{"compound": "RuNi2Si6", "space_group": "P-3m1", "method": "GGA-PBEsol", "formation energy [eV per atom]": -0.44}
{"compound": "TaVCN", "space_group": "P-6", "method": "GGA-PBEsol", "density of states within about 0.4 eV of the Fermi energy [states/eV per atom]": 0.417}
{"compound": "alpha-IrNa2O3", "system": "-4.5% biaxial strain parallel to (001)", "method": "DFT-LDA", "density of states within about 0.4 eV of the Fermi energy [states/eV per atom]": 0.564, "spin polarization near the Fermi level [%]": -19.83, "maximum local spin moment [μB]": 0.379, "lab value": "unstrained IrNa2O3 (C2/m): ordered moment = 0.22 μB (for Ir, zigzag order, neutron diffraction)"}
{"compound": "ordered ZnS0.75Te0.25", "space_group": "Cm, monoclinic", "method": "DFT-LDA", "formation energy [eV per atom]": -0.61}
{"compound": "FeIr2Ni", "space_group": "P-6m2", "system": "on the lattice of FeCo2Ni", "method": "GGA-PBEsol", "remark": "doubtful", "density of states within about 0.2 eV of the Fermi energy [states/eV per atom]": 1.122}
{"compound": "Pb2SbNbO6", "space_group": "Pmm2, orthorhombic", "method": "GGA-PBEsol", "remark": "doubtful", "directionally averaged hole effective mass (harmonic mean) [m_e]": 1.487}
{"compound": "AlIn2Sb3", "space_group": "P3m1, trigonal", "method": "MACE-MPA-0 (machine-learned potential)", "atomic volume [Å³/atom]": 33.9}
{"compound": "Zr2SrBaO6", "space_group": "Pmm2, orthorhombic", "method": "LAK", "remark": "doubtful", "directionally averaged hole effective mass (harmonic mean) [m_e]": 1.333}
{"compound": "rutile TiO2", "space_group": "P42/mnm", "method": "r²SCAN", "directionally averaged hole effective mass (harmonic mean) [m_e]": 2.563, "lab value": "TiO2 (anatase, I41/amd): hole mass = 0.8 m_e (298 K)"}
{"compound": "perovskite RbMnF3", "space_group": "Pm-3m", "method": "r²SCAN", "remark": "not the ground state", "net magnetic moment μ [μB per atom]": 1.00}
{"compound": "VTaLi2O6", "space_group": "R-3, rhombohedral", "system": "constrained to the Li2TaAsO6 lattice", "method": "RPBE", "calculated E_gap [eV]": 1.44}
{"compound": "ferroelectric NbLiO3", "space_group": "R3c, rhombohedral", "method": "HSE06@PBE", "calculated E_gap [eV]": 5.45, "lab value": "band gap = 4.2 eV (trigonal, single crystal)"}
{"compound": "ordered Ge0.1Si0.9", "space_group": "R3m, rhombohedral", "method": "GFN1-xTB (tight binding)", "remark": "without LO-TO splitting", "highest optical phonon frequency at Γ [cm-1]": 443}
{"compound": "CoBa2SO6", "space_group": "C2, monoclinic", "method": "r²SCAN", "calculated k-mesh bandgap (can be wider than the actual bandgap, values under 0.1 eV given as 0) [eV]": 1.26}
{"compound": "LiHNb2O6", "space_group": "R3, rhombohedral", "method": "SevenNet-0 (machine-learned potential)", "formation energy [eV per atom]": -2.13}
{"compound": "MoSb2", "space_group": "Pnnm, orthorhombic", "method": "SevenNet-0 (machine-learned potential)", "atomic volume [Å³/atom]": 23.2}
{"compound": "HfGeO4", "space_group": "R-3m, rhombohedral", "method": "PET-OMat-S (machine-learned potential)", "lowest zone-center optical phonon frequency (negative if imaginary) [cm-1]": -90.89}
{"compound": "rock-salt ZrN", "method": "GGA-PBEsol", "atomic volume [Å³/atom]": 11.8, "lab value": "volume = 11.99 Å³/atom (diffraction)"}
{"compound": "Hf2SrBaO6", "space_group": "Fm-3m, cubic", "system": "+3% biaxial strain parallel to (001)", "method": "PET-OMAD-S (machine-learned potential)", "strain energy [meV atom⁻¹]": 27.23, "average in-plane normal stress (+ tensile, − compressive) [GPa]": 9.712}
{"compound": "ZnMg2O3", "space_group": "C2/m, monoclinic", "system": "-2% biaxial strain parallel to (010)", "method": "rigid-ion Morse (force field)", "strain energy [meV atom⁻¹]": 8.624, "average in-plane normal stress (+ tensile, − compressive) [GPa]": -7.579}
{"compound": "MoP", "space_group": "P-6m2", "system": "-3% biaxial strain in the (0001) plane", "method": "WC", "atomic volume [Å³/atom]": 13.7, "lab value": "unstrained MoP (P-6m2): volume = 14.35 Å³/atom (diffraction)"}
{"compound": "Al6Fe6Y", "space_group": "Immm, orthorhombic", "method": "GGA-PBE", "maximum local spin moment [μB]": 1.870}
{"compound": "Mo4SSeTe6", "system": "sheet, +3% biaxial strain in its plane", "method": "GGA-PBE", "density of states within about 0.2 eV of the Fermi energy [states/eV per atom]": 0.301}
{"compound": "VGaCu2Se4", "space_group": "I-4, tetragonal", "system": "constrained to the Cu2GaAlSe4 lattice", "method": "GGA-PBEsol", "maximum local spin moment [μB]": 1.844}
{"compound": "PbSi4C3Ge2", "space_group": "P3m1, trigonal", "method": "DFT-LDA", "density of states within about 0.2 eV of the Fermi energy [states/eV per atom]": 0.155}
{"compound": "InCl3", "space_group": "R-3c, rhombohedral", "method": "r²SCAN", "atomic volume [Å³/atom]": 24.7}
{"compound": "CO2", "space_group": "P6222", "system": "at 9 GPa", "method": "GGA-PBEsol", "remark": "doubtful", "average electron effective mass [m_e]": 0.79}
{"compound": "LaBiRu2O6", "space_group": "R32", "method": "GGA-PBEsol", "net magnetic moment μ [μB per atom]": 0.20}
{"compound": "TaTi2", "space_group": "P3m1, trigonal", "method": "r2SCAN+rVV10", "remark": "doubtful: this method may have relaxed the cell to another structure than the given one", "atomic volume [Å³/atom]": 17.3}
{"compound": "TaN", "space_group": "P63mc", "method": "GGA-PBEsol", "remark": "without LO-TO splitting", "highest optical phonon frequency at Γ [cm-1]": 666}
{"compound": "PtSnS4", "space_group": "P-3m1, trigonal", "method": "PET-OMAD-S+D3(BJ) (machine-learned potential)", "remark": "doubtful: it relaxed to a cell whose proportions differ from the given one's by over 8%", "C44 [GPa]": 29.44, "VRH Poisson's ratio": 0.274}
{"compound": "Sn4Ni3", "space_group": "C2/m, monoclinic", "system": "+1% biaxial strain parallel to (001)", "method": "GGA-PBEsol", "lattice constant a [Å]": 12.24, "unit cell dimension b [Å]": 4.074, "c-axis length [Å]": 5.147, "theoretical density [g/cm³]": 8.739, "mean nearest-neighbor separation [Å]": 2.575, "minimum first-shell coordination distance d_min of Ni [Å]": 2.532, "lab value": "Sn4Ni3 (C2/m): a = 12.214, b = 4.06, c = 5.219 Å (diffraction, on the paper's own axes); unstrained Sn4Ni3 (C2/m): density = 8.65 g/cm³ (298 K)"}